formula	space group	case	functional	volume [A^3/atom]	lab value
potassium molybdenum fluoride (KMoF6)	P4_2/mcm	-	r2SCAN+U	16.5	-
thorium diarsenide	P4/nmm	-	PBE	24.2	volume 23.86 Å³/atom (diffraction)
Ga25CsGe23Te24	R3	-	r2SCAN+rVV10	31.9	-
rock-salt sodium fluoride	Fm-3m	-	r²SCAN	12.1	volume 12.49 Å³/atom (341 K, diffraction)
RuBe4Si	F-43m	-	r²SCAN	8.9	-
potassium hexafluorovanadate(V)	R-3m	-	PBE	15.8	-
high-pressure lithium cobalt phosphate	-	-	r2SCAN+U	9.8	LiCoPO4 (Pnma): volume 10.12 Å³/atom (298 K, diffraction)
Ba2BiNbO6	R-3	no spin	r²SCAN	15.8	-
Li-Ni-Cu compound Li5Ni3Cu12	R3m	-	r²SCAN	11.5	-
YHCl2	P6_3/mmc	-	rev-vdW-DF2	19.5	-
BaH2SO	Pnma	-	r2SCAN+rVV10	16.4	-
ZrGe3Se3S2	P3m1	-	r2SCAN+rVV10	23.8	-
Cs-Li-Bi compound CsLi2Bi	R-3m	-	r²SCAN	34.4	-
Lu-Ir compound LuIr3	R-3m	-	PBE	17.5	-
Li-Ca compound Li2Ca	I4/mmm	-	r²SCAN	28.4	Li2Ca (Fd-3m): volume 28.94 Å³/atom (diffraction)
rock-salt yttrium arsenide	Fm-3m	-	PBE	24.7	volume 24.21 Å³/atom (diffraction)